Calculated properties

Crystal & Space group & lab value & Method & Volume [Å³/atom] \\
\hline
InWO4 & P21/c & - & r2SCAN+U & 12.1 \\
VW3Se8 & P-6m2 & - & r2SCAN+rVV10 & 20.8 \\
NiFe2Se4 & C2/m & - & r2SCAN meta-GGA & 18.3 \\
Ba2PrNbO6 & R-3 & Ba2PrNbO6 (P21/c): volume 15.77 Å³/atom (diffraction) & r2SCAN meta-GGA & 16.1 \\